Computed values

r²SCAN run on TlAuGeTe3 in P4/mcc finished: atomic volume = 34 Å3/atom
r²SCAN run on cubic AuLuGe in F-43m finished: atomic volume = 22 Å3/atom; vs experiment: AuLuGe (P63mc): volume 19.68 Å³/atom (diffraction)
r²SCAN run on cubic perovskite VSrO3 finished: atomic volume = 11 Å3/atom; vs experiment: volume 11.32 Å³/atom (diffraction)
HSE06+D3 run on rhombohedral ordered Cd0.5Zn0.5Te0.5Se0.5 in R3m finished: atomic volume = 28 Å3/atom
r2SCAN+U run on ScAl2MoO6 in R-3m finished: atomic volume = 10 Å3/atom
r²SCAN run on orthorhombic Ga12Zn5O2N14 in Pnnm finished: atomic volume = 12 Å3/atom
r²SCAN run on orthorhombic Pd2CaLiNa in Pnma finished: atomic volume = 20 Å3/atom
r2SCAN+rVV10 run on orthorhombic InSr3As3 in Pnma finished: atomic volume = 29 Å3/atom
r²SCAN run on tetragonal Ag7Y2O2Br7Cl2 in I4/mmm finished: atomic volume = 23 Å3/atom
r²SCAN run on hexagonal magnesium diboride finished: atomic volume = 10 Å3/atom; vs experiment: volume 9.68 Å³/atom (diffraction)
r2SCAN+U run on SrPbMnUO6 in Pc finished: atomic volume = 14 Å3/atom
r²SCAN run on monoclinic ordered Na0.5Li0.5Si in C2/c finished: atomic volume = 21 Å3/atom
r2SCAN+rVV10 run on trigonal Tl4Ge7S3 in P-3m1 finished: atomic volume = 26 Å3/atom
r²SCAN run on cubic Os2Ta4C in Fd-3m finished: atomic volume = 15 Å3/atom
HSE06 run on orthorhombic ordered Ga0.2Al0.8P in Cmc2_1 finished: atomic volume = 21 Å3/atom
r2SCAN+U run on monoclinic In2ScCu6Lu3O12 in C2/m finished: atomic volume = 14 Å3/atom